First-principles data

At the DFT-r2SCAN level, the (001) surface of Au8CuIn2 [Immm] (17.7 Å film) shows an electronic DOS in a window of about ±0.2 eV centered on the Fermi energy of 0.322 states/eV per atom. According to DFT-PBEsol, the (110) surface of TaMnRuGa [F-43m] (6.4 Å film) has an electronic DOS in a window of about ±0.2 eV centered on the Fermi energy of 0.786 states/eV per atom, a spin polarization around the Fermi energy of -38.15 % and a highest spin moment of any atom of 3.009 μB. At the DFT-PBEsol level, a film, in (100) orientation, of ScGeTe (slab thickness of about 10 Å, indexed in the ordered cell, Te atoms nearest the surface replaced with Se) (remark: doubtful) shows an electronic DOS in a window of about ±0.2 eV centered on the Fermi energy of 0.345 states/eV per atom. At the DFT-PBEsol level, a PtSeTe(010) slab [P21/m] (9.8 Å thick layer) (remark: doubtful) shows an electronic DOS in a window of about ±0.2 eV centered on the Fermi energy of 0.391 states/eV per atom. At the DFT-r2SCAN level, a (11-20)-oriented surface of Co2AgAl intermetallic [P-6m2] (8.0 Å thick layer) shows an electronic DOS in a window of about ±0.2 eV centered on the Fermi energy of 0.577 states/eV per atom, a spin polarization around the Fermi energy of -30.53 % and a highest spin moment of any atom of 1.874 μB. At the r²SCAN+SOC level, MgSnP (magnesium tin phosphide) [P4/nmm] shows an electronic DOS in a window of about ±0.2 eV centered on the Fermi energy of 0.229 states/eV per atom. According to DFT-PBEsol, a (10-10)-oriented surface of HfZr2C3 (hafnium zirconium carbide) [P-3m1] (11.4 Å thick layer) has an electronic DOS in a window of about ±0.2 eV centered on the Fermi energy of 0.444 states/eV per atom. According to r²SCAN+SOC, the (010) surface of Ti4W [P21/m] (6.9 Å film) has an electronic DOS in a window of about ±0.2 eV centered on the Fermi energy of 1.457 states/eV per atom. According to DFT-r2SCAN, the (101) surface of Zr4NiP [P4/mcc] (4.1 Å film) has an electronic DOS in a window of about ±0.2 eV centered on the Fermi energy of 0.965 states/eV per atom. According to rev-vdW-DF2, a (110)-oriented surface of TiNbWAl intermetallic [P4mm] (9.2 Å thick layer) has an electronic DOS in a window of about ±0.2 eV centered on the Fermi energy of 0.859 states/eV per atom. At the BLYP level, the (010) surface of Ti2VSi3 [Amm2] (9.3 Å film) shows an electronic DOS in a window of about ±0.2 eV centered on the Fermi energy of 0.800 states/eV per atom. According to DFT-PBEsol, LaCoC2 (lanthanum cobalt carbide) [Amm2] has an electronic DOS in a window of about ±0.2 eV centered on the Fermi energy of 0.400 states/eV per atom and a Fermi velocity averaged over the Fermi surface of 1.985 10⁵ m/s. According to HISS, a (110)-oriented surface of Ti2Se (titanium selenide) [C2/m] (9.8 Å thick layer) has an electronic DOS in a window of about ±0.2 eV centered on the Fermi energy of 0.388 states/eV per atom. According to r²SCAN+rVV10, an Al3Cu2CoZrHf2(110) slab [Amm2] (7.5 Å thick layer) has an electronic DOS in a window of about ±0.2 eV centered on the Fermi energy of 0.833 states/eV per atom. According to DFT-r2SCAN, a film, in (100) orientation, of Mn2YGeSi (roughly 8 angstroms thick) has an electronic DOS in a window of about ±0.2 eV centered on the Fermi energy of 0.526 states/eV per atom, a spin polarization around the Fermi energy of 14.39 % and a highest spin moment of any atom of 3.744 μB. According to vdW-DF2, a (001)-oriented surface of Sc3Te4 (scandium telluride) [C2/m] (12.6 Å thick layer) has an electronic DOS in a window of about ±0.2 eV centered on the Fermi energy of 0.575 states/eV per atom. At the r²SCAN+SOC level, the (010) surface of PtAu5 [Cmmm] (17.9 Å film) (remark: doubtful: the k-mesh, or the interpolation on it, may be too coarse) shows an electronic DOS in a window of about ±0.2 eV centered on the Fermi energy of 0.313 states/eV per atom. At the MS-PBEl level, a (11-20)-oriented surface of YScSe2 (yttrium scandium selenide) [P-3m1] (9.5 Å thick layer) shows an electronic DOS in a window of about ±0.2 eV centered on the Fermi energy of 0.724 states/eV per atom. According to DFT-PBEsol, the (10-10) surface of LaScP2 [R-3m] (11.5 Å film) has an electronic DOS in a window of about ±0.2 eV centered on the Fermi energy of 0.503 states/eV per atom. At the DFT-HSE06 level, a (10-10)-oriented surface of SrAgIn intermetallic [P-62m] (6.7 Å thick layer) (remark: doubtful) shows an electronic DOS in a window of about ±0.2 eV centered on the Fermi energy of 0.434 states/eV per atom. At the DFT-r2SCAN level, a (100)-oriented surface of TbPd2Ge2 (terbium palladium germanide) [I4/mmm] (8.4 Å thick layer) shows an electronic DOS in a window of about ±0.2 eV centered on the Fermi energy of 0.896 states/eV per atom, a spin polarization around the Fermi energy of -40.73 % and a highest spin moment of any atom of 5.953 μB. At the HISS level, a (110)-oriented surface of AgCuAu2Sn2 intermetallic [Cmme] (10.6 Å thick layer) shows an electronic DOS in a window of about ±0.2 eV centered on the Fermi energy of 0.288 states/eV per atom. At the DFT-r2SCAN level, a (110)-oriented surface of Fe5Pt2Pd2Ni intermetallic [P4mm] (5.6 Å thick layer) shows an electronic DOS in a window of about ±0.2 eV centered on the Fermi energy of 0.710 states/eV per atom and a highest spin moment of any atom of 3.481 μB. At the DFT (LDA) level, a (010)-oriented surface of NiV2Se4 (nickel vanadium selenide) [C2/m] (6.7 Å thick layer) shows an electronic DOS in a window of about ±0.2 eV centered on the Fermi energy of 0.898 states/eV per atom. At the N12 level, SrScPt2Ga2 intermetallic [P-3m1] shows an electronic DOS in a window of about ±0.2 eV centered on the Fermi energy of 0.595 states/eV per atom. At the DFT-r2SCAN level, WMoGe4 (tungsten molybdenum germanide) [Cmmm] shows an electronic DOS in a window of about ±0.2 eV centered on the Fermi energy of 0.180 states/eV per atom. According to SOGGA, a (10-10)-oriented surface of YZrP2 (yttrium zirconium phosphide) [R-3m] (11.0 Å thick layer) has an electronic DOS in a window of about ±0.2 eV centered on the Fermi energy of 0.519 states/eV per atom. According to HISS, HoCu2Si2 [I4/mmm] has an electronic DOS in a window of about ±0.2 eV centered on the Fermi energy of 0.166 states/eV per atom, a spin polarization around the Fermi energy of 2.34 % and a highest spin moment of any atom of 4.033 μB. Experimentally, it has an ordered moment of 8.22 μB (for Ho, 4.2 K, neutron powder diffraction). According to HISS, a (100)-oriented surface of Ti3TaW4 intermetallic [Cmm2] (7.9 Å thick layer) has an electronic DOS in a window of about ±0.2 eV centered on the Fermi energy of 0.694 states/eV per atom. According to DFT-HSE06, the (010) surface of Y6N5F [C2/m] (15.5 Å film) has an electronic DOS in a window of about ±0.2 eV centered on the Fermi energy of 0.170 states/eV per atom. According to DFT-r2SCAN, a (110)-oriented surface of CrRu5Al4 intermetallic [P4/mmm] (8.4 Å thick layer) has an electronic DOS in a window of about ±0.2 eV centered on the Fermi energy of 0.801 states/eV per atom, a spin polarization around the Fermi energy of 18.69 % and a highest spin moment of any atom of 2.765 μB. At the DFT-r2SCAN level, a (100)-oriented surface of TiMo2Ga2 intermetallic [P4/mbm] (6.7 Å thick layer) shows an electronic DOS in a window of about ±0.2 eV centered on the Fermi energy of 0.814 states/eV per atom.